Computed values

| Crystal | Space group | Case | Functional | Remark | Result | lab value |
|---|---|---|---|---|---|---|
| CaFe2O4-type BaLa2O4(101) slab | - | - | r2SCAN | - | surface energy 0.88 J/m² | - |
| monoclinic Sc2FeSi2 | C2/m | - | r2SCAN+rVV10 | - | largest atomic moment 1.87 μB; magnetisation 0.00 T; size of the spin polarisation at Fermi level 0.00 %; lead of parallel spins over the best other order -70 meV per magnetic atom | - |
| alpha-lanthanum(III) sulfide | - | - | r2SCAN | - | net moment 0.00 μB per atom | - |
| Y4Se3S2 | C2/m | (101) surface | r2SCAN | - | surface energy 0.54 J/m² | - |
| monoclinic Sr2V3O9 | Cc | - | r2SCAN+U | - | net moment 0.00 μB per atom | - |
| tetragonal RbDySe4 | P4/nbm | - | r2SCAN+rVV10 | - | volume 27.6 Å³ per atom | - |
| triclinic FeSi4P4 | P1 | - | r2SCAN | - | shear modulus 100 GPa; Young's modulus 235 GPa | - |
| tetragonal Rb2TeCl4 | I4/mmm | neutral missing Te atom | r2SCAN+rVV10 | unsure | change of the net moment by a vacancy 0.00 μB | - |
| monoclinic In2Cr3O8 | C2/m | - | r2SCAN | the magnetic order is undecided | largest atomic moment 2.34 μB; magnetisation 0.00 T; lead of parallel spins over the best other order -11 meV per magnetic atom | - |
| triclinic GeMoO2 | P-1 | - | r2SCAN | - | shear modulus 49 GPa; Young's modulus 129 GPa | - |
| triclinic Mn7Sb10O18Br8 | P-1 | - | r2SCAN+U+rVV10 | - | volume 19.3 Å³ per atom | volume = 19.50 Å³/atom (293 K, diffraction) |
| monoclinic Sr2(O2)F2 | C2/m | - | r2SCAN | - | volume 16.5 Å³ per atom | - |
| Ba3Pd2Cu | Pnma | (101) surface | r2SCAN+rVV10 | - | surface energy 0.46 J/m² | - |
| La2Ni4ZnGe3 | P-4m2 | - | r2SCAN | - | energy of the cheapest swap of two unlike atoms 0.38 eV | - |
| cubic Sc16InGe7Se32(100) slab | P-43m | - | r2SCAN | - | work function 4.46 eV | - |
| tetragonal Sc2AlH2(103) slab | I4/mmm | - | r2SCAN | - | surface energy 1.30 J/m² | - |
| Zr2CoSi2 | C2/m | - | r2SCAN | - | volume 16.0 Å³ per atom | - |
| Zr4Pd2O | Fd-3m | (110) surface | r2SCAN+rVV10 | - | surface energy 2.10 J/m² | - |
| samarium gallium garnet (Sm3Ga5O12) | - | - | r2SCAN | - | bulk modulus 174 GPa | bulk modulus = 169.27 GPa (garnet, cubic, 293 K, adiabatic, from single-crystal elastic constants, ultrasonic pulse) |
| tetragonal LaZn11(210) slab | I41/amd | - | the study of adsorption in HSE06+D4 (starting from r2SCAN's structures) | - | adsorption energy of COOH by HSE06+D4 -1.66 eV; adsorption energy of COOH less that of HCOO by HSE06+D4 1.06 eV; adsorption energy of HCOO by HSE06+D4 -2.72 eV | - |
| ScPtGe | Pnma | (101) surface | r2SCAN | on (101), next to Pt and Sc | barrier to splitting gaseous H2 in r2SCAN 0.13 eV; barrier to splitting adsorbed H2 in r2SCAN 0.40 eV; transition-state energy for splitting H2 in r2SCAN 0.13 eV; energy of H2's fragments side by side in r2SCAN -1.01 eV | - |
| rhombohedral SrIr(0001) slab | R-3m | - | r2SCAN+rVV10 | - | work function 2.78 eV | - |
| orthorhombic Ti2VO4(100) slab | Fdd2 | - | r2SCAN | - | work function 3.61 eV | - |
| orthorhombic KSr4(BO3)3 | Ama2 | H interstitial | the study of a defect (r2SCAN, against HSE06's band edges) | - | defect's formation energy in mid-gap, under the growth that favours it 1.05 eV | - |